First-principles data

| crystal | symmetry | functional | atomic volume [A^3/atom] | observed |
|---|---|---|---|---|
| olivine manganese(III) orthophosphate | - | r²SCAN+U+rVV10 | 11 | - |
| Tl2MnVCl6 | R-3 | r²SCAN+U | 25 | - |
| monoclinic CeGdO6Sc2 | No. 11 | r²SCAN+U | 13 | - |
| Rb6K3Rh2O9 | P1 | r2SCAN | 20 | - |
| orthorhombic GeLiNi | No. 62 | r2SCAN | 14 | - |
| tetragonal RbNbO3 (rubidium niobate) | No. 139 | r2SCAN | 34 | RbNbO3 (P-1): volume = 17.24 Å³/atom (diffraction) |
| hexagonal Co2Mn3Si3 | No. 193 | r²SCAN+rVV10 | 12 | - |
| orthorhombic AgAuF7 | No. 74 | PBE | 18 | - |
| CsCl-type CuSc | - | PBE | 17 | volume = 17.26 Å³/atom (diffraction) |
| orthorhombic AuRbS2 | No. 47 | r2SCAN | 28 | - |
| cubic La3Se4 | No. 220 | PBE | 27 | volume = 26.45 Å³/atom (diffraction) |
| half-Heusler AuBiCa | - | PBE | 28 | volume = 26.80 Å³/atom (diffraction) |